Simulation summary

Crystal & Symmetry & System & Method & Volume [Å^3/atom] & measured \\
\hline
fcc platinum & - & - & PBEsol & 15.0 & volume 15.08 Å³/atom (diffraction) \\
Bi2O2Se & I4/mmm & +2.25% biaxial strain in the (001) plane & PET-OMAD-S (machine-learned potential) & 18.8 & unstrained Bi2O2Se (I4/mmm): volume 18.49 Å³/atom (diffraction) \\
beta-cristobalite silicon(IV) oxide & I-42d, #122 & at 4 GPa & rigid-ion Morse (force field) & 13.4 & SiO2 (P3221) at ambient pressure: volume 12.55 Å³/atom (diffraction) \\
Cu3SbTe4 & P-43m & - & PET-OMAD-S (machine-learned potential) & 24.1 & - \\